Simulation summary

Formula; Space group; Case; Theory; Remark; Result; measured
CoPSe; P21/c; at 3 GPa; PET-OMAD-S (machine-learned potential); -; V/N 14.2 A^3/atom; -
C6H4S4; P21/c; at 4.5 GPa; HSE06+D3(BJ); -; "calculated smallest direct gap 1.674 eV; hole effective mass mh* harmonically averaged over directions 1.450 m₀"; -
CuIr7; Fm-3m; -; DFT-r2SCAN; -; "a-axis lattice constant 7.648 Å; calculated density 20.92 g cm⁻³; average distance from each atom to its closest neighbor 2.704 Å; shortest center-to-vertex distance in the Cu coordination polyhedron 2.704 Å; longest Cu–neighbour distance in the first coordination sphere 2.704 Å"; -
HfTiZr2O2 (hafnium titanium zirconium oxide); No. 8; -; MACE-MPA-0 (machine-learned potential); -; V/N 15.0 A^3/atom; -
Be2HgZn2Se5; R3m; +1.5% uniaxial strain along [11-20]; EV93; -; average electron effective mass 0.18 m₀; -
NaHTe; P21/m; -; DFT-PBEsol; without LO-TO splitting; ω_max(Γ) 1945 cm⁻¹; -
Ag2PdHg2Cl8; C2/m; -; rVV10; -; E_form -0.65 eV per atom; -
Y5Nb2O12 (yttrium niobium oxide); No. 12; (001)-plane biaxial strain: +2%, cell clamped out of plane; DFT-PBEsol; doubtful: two programs disagree under PBEsol; strain energy Es 11.48 meV per atom; -
CrPt4NiP (chromium platinum nickel phosphide); No. 123; -; BEEF-vdW; -; total magnetic moment per atom 0.46 Bohr magnetons per atom; -
MgAl2O4 spinel; No. 227; under uniaxial strain of +0.75% in the [111] direction; DFT-r2SCAN; -; V/N 9.5 A^3/atom; unstrained MgAl2O4 (Fd-3m): volume 9.87 Å³/atom (diffraction)
scheelite-type CaWO4; -; -; DFT-PBEsol; -; calculated E_gap 4.04 eV; -
PbCdSn2SeS3; No. 8; -; DFT (LDA); -; hole effective mass mh* harmonically averaged over directions 0.202 m₀; -
Ni; No. 225; under uniaxial strain of -0.75% in the [111] direction; MACE-MPA-0 (machine-learned potential); -; "strain energy Es 0.653 meV per atom; uniaxial tensile stress (negative in compression) -2.565 GPa"; -
ScNi2; Fd-3m; +2% uniaxial strain along [001], other dimensions held; DFT-HSE06; -; average DOS within approximately ±0.2 eV of the Fermi level 0.463 states/eV per atom; -
In2Al3P5; R3m; -; GFN1-xTB (tight binding); -; V/N 23.4 A^3/atom; -
intermetallic WIr2Co; No. 40; -; DFT-PBEsol; -; lowest ω_opt(Γ) (< 0 if imaginary) 99.75 cm⁻¹; -
AgCu2O4; P2/m; -; MACE-MPA-0 (machine-learned potential); -; V/N 12.8 A^3/atom; -
Ag3InGa2Se6 (silver indium gallium selenide); No. 12; under uniaxial strain of +3% in the [100] direction; DFT-r2SCAN; doubtful: the cells may differ in a second way, such as a distortion that only some of them made, so their differences needn't come from the stated change; "average DOS within approximately ±0.4 eV of the Fermi level 0.148 states/eV per atom; strain energy Es -0.676 meV per atom; uniaxial tensile stress (negative in compression) 0.903 GPa"; -
SnSiS2Se2; -; 2D sheet; HSEsol; -; calculated smallest direct gap 1.321 eV; -
Ce3Ni2B2N3; No. 139; -; DFT-r2SCAN; -; average DOS within approximately ±0.2 eV of the Fermi level 0.968 states/eV per atom; -
Cs4Au2AsP; No. 38; under uniaxial strain of -1.6% in the [100] direction; DFT-HSE06; -; "calculated smallest direct gap 1.473 eV; hole effective mass mh* harmonically averaged over directions 0.944 m₀"; -
ordered CaAl1.5Ga2.5; No. 6; -; DFT-HSE06; doubtful: it includes the strain energy of another functional's geometry; E_form -0.34 eV per atom; -
Ba2VO3 (barium vanadium oxide); No. 12; -; DFT-PBEsol; -; avg. NN distance at the Ba site (6 neighbors) 2.659 Å; -
Al2BN2P; P3m1; -; MACE-MPA-0 (machine-learned potential); -; lowest ω_opt(Γ) (< 0 if imaginary) -288.5 cm⁻¹; -
ordered In2.5Ga0.5Te4; No. 82; under uniaxial strain of +3% in the [001] direction; DFT-HSE06; -; average DOS within approximately ±0.4 eV of the Fermi level 0.264 states/eV per atom; -
intermetallic NbRh3; No. 194; -; DFT-r2SCAN; -; "elastic stiffness c33 519.8 GPa; elastic stiffness c44 118.5 GPa; Voigt-Reuss-Hill Poisson ratio ν_VRH 0.282; longitudinal acoustic velocity (polycrystalline average) 6.311 km/s; polycrystalline transverse sound velocity 3.479 km/s; Debye temperature from elastic constants 473.9 K"; -
K2ZnH4 (potassium zinc hydride); No. 139; -; DFT-PBEsol; -; average electron effective mass 0.36 m₀; -
FePdS2 (iron palladium sulfide); No. 187; -; DFT-HSE06; -; total magnetic moment per atom 0.74 Bohr magnetons per atom; -
Zr3Pt4P4; I-42m; -; DFT-PBEsol; -; average electron effective mass 0.22 m₀; -
BeCd5Se6 (beryllium cadmium selenide); No. 156; -; revTPSS; -; calculated E_gap 0.92 eV; -
intermetallic Co2Al3Ni3; No. 6; -; DFT-r2SCAN; -; avg. NN distance at the Al site (12 neighbors) 2.578 Å; -
MgMnFe2N (magnesium manganese iron nitride); No. 123; -; MACE-MPA-0 (machine-learned potential); -; "elastic stiffness c44 60.07 GPa; Voigt-Reuss-Hill Poisson ratio ν_VRH 0.265; longitudinal acoustic velocity (polycrystalline average) 6.246 km/s; polycrystalline transverse sound velocity 3.533 km/s; Debye temperature from elastic constants 518.2 K"; -